compound & space group & theory & volume [Å³/atom] & experiment \\
\hline
LaPt2GeSi & P4/nmm & PBE & 19.1 & - \\
cubic sodium metatantalate & - & SevenNet-l3i5 (machine-learned potential) & 12.6 & volume 12.15 Å³/atom (diffraction) \\
common salt & - & PET-OMAD-S (machine-learned potential) & 22.1 & volume 22.43 Å³/atom (diffraction) \\
ordered Zr0.5Ti0.5GeO4 & Immm & r2SCAN & 10.5 & - \\
Ga2AlP3 & P3m1 & PET-MAD-S 1.6 (machine-learned potential) & 20.3 & - \\
Ca3ZnO4 & P-43m & r2SCAN & 16.1 & - \\
indium(II) selenide & R3m & PBE+D3(BJ) & 29.0 & - \\
CaH2GeO4 & I-42d & r2SCAN & 10.2 & - \\
CdI2-type anhydrous magnesium chloride & - & MACE-MPA-0+D3(BJ) (machine-learned potential) & 22.2 & volume 22.68 Å³/atom (diffraction) \\
In2Al5 & C2/m & PET-OMat-S (machine-learned potential) & 20.2 & - \\
LuCo3B2 & P6/mmm & PBE & 10.7 & volume 10.77 Å³/atom (diffraction) \\
elemental silicon & - & PBE & 20.4 & volume 20.02 Å³/atom (diffraction) \\
β-lithium orthophosphate & - & PBEsol & 9.6 & volume 9.72 Å³/atom (diffraction) \\
PbGeSi & Cm & PBEsol & 26.9 & - \\
NiSO & R3m & LDA & 12.3 & - \\
CdV2O6 & C2/m & PBEsol & 13.9 & volume 12.01 Å³/atom (diffraction) \\
TaNbC & P3m1 & PBEsol & 13.7 & - \\
AuAg3 & R-3m & PBE & 17.8 & - \\
CoPtB & Fmmm & PBEsol & 10.5 & - \\
boron nitride & P-6m2 & rev-vdW-DF2 & 8.8 & BN (F-43m): volume 5.91 Å³/atom (diffraction) \\
NiPtAg6Cu8 & Pm & EAM (force field) & 14.2 & - \\
ZrSnS4 & P2/m & SevenNet-0+D3(BJ) (machine-learned potential) & 21.8 & - \\
ordered In0.75Ga0.25Te & I-42m & PET-OMAD-S (machine-learned potential) & 29.6 & - \\
LaScAs2O8 & I-4m2 & MACE-MPA-0 (machine-learned potential) & 13.8 & - \\
Ta2NbC3 & I4/mmm & PBE & 11.2 & - \\
ordered Mg0.5Cd0.5Se & P3m1 & PBEsol & 27.2 & - \\
cubic BaZrO3 & Pm-3m & PBEsol & 14.6 & volume 14.73 Å³/atom (diffraction) \\
Fe3Co2 & I4/mmm & MEAM (force field) & 11.7 & - \\
Sn4As3P & Pm-3m & PBE & 23.9 & - \\
In2SeS & P3m1 & PBE+D3(BJ) & 27.7 & - \\
AuNiSb2 & P-3m1 & PET-OMat-S (machine-learned potential) & 20.9 & - \\
PtGeO3 & Cc & MACE-MPA-0 (machine-learned potential) & 12.5 & - \\